Task: estimate the r2SCAN result for cesium calcium cadmium telluride (Cs₂CaCd₂Te₄) (C2/m).
Answer: enthalpy of formation -1.18 eV per atom

Task: estimate the PBEsol result for Bi₅CN₄ (I4/m).
Answer: DOS near EF (about ±0.2 eV) 0.169 states/eV per atom

Task: estimate the r2SCAN+D3(BJ) result for In₂Fe₂STe₃ (P3m1).
Answer: enthalpy of formation -0.10 eV per atom

Q: What does SevenNet-0 (machine-learned potential) give for intermetallic Pt₅Cu (P6̄m2)?
A: The modulus of rigidity (Hill average) is 47.39 GPa, the Young's modulus (Voigt–Reuss–Hill average) is 133.0 GPa, the second-order elastic constant C11 is 309.0 GPa, the second-order elastic constant C12 is 204.4 GPa, the second-order elastic constant C13 is 178.7 GPa and the second-order elastic constant C33 is 313.7 GPa.

Q: What does PET-OMat-S (machine-learned potential) give for intermetallic TaAu₅ (P4/mmm) (+1.5% [100] uniaxial strain, lateral dimensions fixed)?
A: The strain energy is 2.227 meV per atom and the applied uniaxial stress (σ > 0 for tension) is 2.526 GPa.

Q: What does PET-OMat-S (machine-learned potential) give for zirconium iron antimonide (ZrFe₂Sb) (P6₃/mmc) (remark: not the ground state)?
A: The lowest ω_opt(Γ) (< 0 if imaginary) is 88.31 cm-1.

Q: What does r2SCAN+rVV10 give for LaCo2Ga2 (P4/nmm)?
A: The DOS near EF (about ±0.2 eV) is 0.613 states/eV per atom.

Q: What does HSE06 give for intermetallic LuCuBi₂ (P4/nmm) (fixed LuCuSb₂ cell)?
A: The calculated band gap is 0.00 eV.

Q: What does r2SCAN give for K₂HgSiTe₄ (I4̄2m) (ε_[001] = -0.75%, uniaxial)?
A: The average electron effective mass is 0.33 m_e.

Q: What does HSE06 give for intermetallic MgTaRu₂ (P4/mmm)?
A: The cell volume per atom is 15.2 Å3/atom.

Q: What does PET-MAD-S 1.6 (machine-learned potential) give for intermetallic SrAgZn (P6̄2m)?
A: The lowest ω_opt(Γ) (< 0 if imaginary) is 36.49 cm-1.

Q: What does PBEsol give for lanthanum yttrium aluminum oxide (LaY₂Al₃O₉) (Cm)?
A: The enthalpy of formation is -3.19 eV per atom.

Task: estimate the PET-OMat-S (machine-learned potential) result for Zn₅S₂Se₂Te (R3m).
Answer: cell volume per atom 19.2 Å3/atom

Q: What does MACE-MPA-0 (machine-learned potential) give for Al₂Si₂O₇ (P2₁/c)?
A: The lowest ω_opt(Γ) (< 0 if imaginary) is 137.1 cm-1.

Q: What does SevenNet-0 (machine-learned potential) give for Zr₃Ge₂SiN₈ (R3m)?
A: The enthalpy of formation is -0.81 eV per atom.

Q: What does TM give for Ni3Mg (I4/mmm)?
A: The mean carrier speed at the Fermi energy is 2.097 10⁵ m/s, the spin polarisation in the vicinity of the Fermi level is -64.97 % and the largest local magnetic moment (spin contribution) is 0.587 Bohr magnetons.

Q: What does PBE0 give for Pb3MgS4 (Cmmm)?
A: The calculated minimum direct band gap is 1.389 eV and the median ħω of optical transitions is 4.614 eV.

Q: What does PBEsol give for yttrium scandium gallium carbide (YSc₂GaC) (P4/mmm)?
A: The second-order elastic constant C33 is 226.8 GPa, the second-order elastic constant C44 is 67.18 GPa, the isotropic Poisson ratio (VRH) is 0.182, the longitudinal sound speed in the polycrystalline material is 6.713 km s⁻¹, the S-wave velocity of the polycrystalline material is 4.186 km s⁻¹ and the Debye temperature from elastic wave velocities is 514.4 K.

Task: estimate the GAM result for V2Pt6B (Fm-3m).
Answer: cell volume per atom 14.8 Å3/atom

Task: estimate the PBEsol result for In5N2Sb3 (Imm2) (-1.6% uniaxial strain along [010]).
Answer: cell volume per atom 22.9 Å3/atom

Task: estimate the PBEsol result for intermetallic Sc₃Pt₂In (P4/mmm) (remark: doubtful: the k-mesh, or the interpolation on it, may be too coarse).
Answer: compression modulus 92 GPa

Task: estimate the r2SCAN result for barium palladium telluride (Ba₂PdTe) (R3̄m).
Answer: cell volume per atom 39.3 Å3/atom

Task: estimate the GW (G0W0 from r2SCAN) result for coesite (SiO₂) (-1% (100) biaxial strain).
Answer: calculated band gap 9.07 eV
When unstrained SiO2 (phase not stated) is measured, the band gap is 9.0 eV (300 K).

Task: estimate the r2SCAN result for Ag3P11 (Cm) (-3% biaxial strain in the (001) plane).
Answer: hole eff. mass (directional harmonic avg.) 0.344 m_e, strain energy 15.29 meV per atom and mean in-plane normal stress in the tension-positive convention -4.072 GPa

Task: estimate the PBEsol result for yttrium nickel silicide (YNi₃Si₂) (P6/mmm) (fixed YRh₃Si₂ cell).
Answer: calculated band gap 0.00 eV

Q: What does rev-vdW-DF2 give for Ca₂TeCl₂ (P3̄m1)?
A: The enthalpy of formation is -2.22 eV per atom.

Q: What does PBEsol give for intermetallic SrCoNi₄ (P6̄m2)?
A: The cell volume per atom is 13.9 Å3/atom.

Q: What does r2SCAN give for barium calcium aluminum oxide (BaCaAl₄O₈) (Pm) (-0.75% (100) biaxial strain)?
A: The cell volume per atom is 11.2 Å3/atom.

Q: What does PET-OMat-S (machine-learned potential) give for NpCuPO (P4/nmm)?
A: The cell volume per atom is 14.5 Å3/atom.
As measured, NpCuPO (P4/nmm) has a volume of 14.57 Å³/atom (100 K, diffraction).

Task: estimate the PET-MAD-S 1.6 (machine-learned potential) result for intermetallic AgCuIn (P6̄m2).
Answer: enthalpy of formation 0.09 eV per atom

Q: What does PET-OMat-S (machine-learned potential) give for ordered Ta₀.₅Nb₀.₅As (Imm2)?
A: The modulus of rigidity (Hill average) is 90.52 GPa, the Young's modulus (Voigt–Reuss–Hill average) is 230.3 GPa, the isotropic Poisson ratio (VRH) is 0.272, the longitudinal sound speed in the polycrystalline material is 5.400 km s⁻¹, the S-wave velocity of the polycrystalline material is 3.022 km s⁻¹ and the Debye temperature from elastic wave velocities is 384.0 K.

Q: What does HSE06 give for barium strontium thallium sulfide (BaSrTl₄S₄) (P2/m) (remark: doubtful)?
A: The average electron effective mass is 0.35 m_e.